Simulation summary

Within GGA-PBEsol, Cs2InScS4 in P-3m1 (remark: without LO-TO splitting) is found to have an ω_max(Γ) of 333 1/cm. Within GGA-PBEsol, Ta7Mo in Cmmm (-0.8% biaxial strain in the (010) plane) (remark: without LO-TO splitting) is found to have an ω_max(Γ) of 203 1/cm. V2GaC in P6_3/mmc, hexagonal (+3% (0001) biaxial strain, out-of-plane dimension fixed) was studied in HSE (remark: without LO-TO splitting), where its ω_max(Γ) equals 668 1/cm. Within PET-MAD-S 1.6 (machine-learned potential), BaSrAuP in F-43m, cubic (remark: without LO-TO splitting) is found to have an ω_max(Γ) of 152 1/cm. Within SevenNet-0 (machine-learned potential), BaSrCo3O5 in Amm2, orthorhombic (remark: doubtful: it relaxed to a cell whose proportions differ from the given one's by over 8%; without LO-TO splitting) is found to have an ω_max(Γ) of 454 1/cm. Within rVV10, 4Hb-TaS2 in P63/mmc (remark: without LO-TO splitting) is found to have an ω_max(Γ) of 377 1/cm. Experimentally, TaS2 (2H, P63/mmc) has a highest zone-centre phonon of 404 cm⁻¹ (single crystal, 300 K, Raman spectroscopy). Within GGA-PBEsol, Ag2GeMoN4 in I-4, tetragonal (remark: without LO-TO splitting) is found to have an ω_max(Γ) of 899 1/cm. Within PET-OMat-S+D3(BJ) (machine-learned potential), Mg4BiAsN6 in Cm, monoclinic (remark: without LO-TO splitting) is found to have an ω_max(Γ) of 760 1/cm. Hf3TaC4 in Pmmm, orthorhombic was studied in PET-OMat-S (machine-learned potential) (remark: without LO-TO splitting), where its ω_max(Γ) equals 670 1/cm. Within MACE-MPA-0+D3(BJ) (machine-learned potential), CuMn2InS4 in I-42m, tetragonal (using the CuMn2InSe4 cell parameters) (remark: without LO-TO splitting) is found to have an ω_max(Γ) of 258 1/cm. Within HSE, Nb2MoZn in P4/mmm, tetragonal ([110] axis strained by -2.25%, remaining dimensions unchanged) (remark: without LO-TO splitting) is found to have an ω_max(Γ) of 266 1/cm. Within DFT-LDA, AgHSe in Aem2, orthorhombic (remark: without LO-TO splitting) is found to have an ω_max(Γ) of 2124 1/cm. 4H-gallium monoselenide (uniaxial strain ε = +1% along [1-100]) was studied in rVV10 (remark: without LO-TO splitting), where its ω_max(Γ) equals 286 1/cm. As measured, unstrained GaSe (ε, P-6m2) has a highest zone-centre phonon of 308 cm⁻¹ (298 K, A1' mode, Raman). Sc2InAl3N6 in P-3m1, trigonal (+0.8% biaxial strain parallel to (0001)) was studied in GGA-PBEsol (remark: without LO-TO splitting), where its ω_max(Γ) equals 723 1/cm. Within GGA-PBEsol, VSi2 (vanadium disilicide) in Fddd, orthorhombic (using the TiSi2 cell parameters) (remark: without LO-TO splitting) is found to have an ω_max(Γ) of 404 1/cm. Within GGA-PBEsol, SnNb2O6 in C2/c (-2.4% uniaxial strain along [100]) (remark: without LO-TO splitting) is found to have an ω_max(Γ) of 877 1/cm.